[HSE] CoIr5Si3 (No. 119) (remark: doubtful): V/N = 14.5 Å³ per atom
[GGA-PBEsol] Ti3Pd5 (P4/mmm), +1.2% uniaxial strain along [100]: V/N = 15.1 Å³ per atom
[r²SCAN] YHfNO2 (I212121), at 10 GPa: V/N = 12.4 Å³ per atom
[MACE-MPA-0 (machine-learned potential)] TiNbPd8 (No. 83): V/N = 15.5 Å³ per atom
[r²SCAN] TiHfN2 (No. 166): V/N = 10.6 Å³ per atom
[PET-OMat-S (machine-learned potential)] Ce2Ir3PdSi4 (No. 115), at 5 GPa: V/N = 16.8 Å³ per atom
[GGA-PBEsol] Sn3P4 (No. 215), (111) biaxial strain, ε = -0.8%: V/N = 23.8 Å³ per atom
[r²SCAN] VNi (P4/mmm), +1% uniaxial strain along [001]: V/N = 11.7 Å³ per atom
[r²SCAN] ScAuS2 (No. 166): V/N = 19.3 Å³ per atom
[r²SCAN] Co3Ag4Cu5 (No. 156): V/N = 13.4 Å³ per atom
[r²SCAN] WCl3 (Pm-3m): V/N = 26.9 Å³ per atom
[GGA-PBEsol] MnRu5Si4 (No. 123) (remark: not the ground state): V/N = 12.5 Å³ per atom
[PET-OMat-S (machine-learned potential)] Co9InSn2 (No. 123): V/N = 13.1 Å³ per atom
[LDA] cubic perovskite BaNbO3 (No. 221), at 2 GPa: V/N = 13.0 Å³ per atom; vs measured: BaNbO3 (Pm-3m) at ambient pressure: volume = 13.18 Å³/atom (diffraction)
[TM] BeAs2 (No. 15), at 8 GPa: V/N = 17.1 Å³ per atom
[r²SCAN] MgRh4ZnGa2 (No. 119): V/N = 13.7 Å³ per atom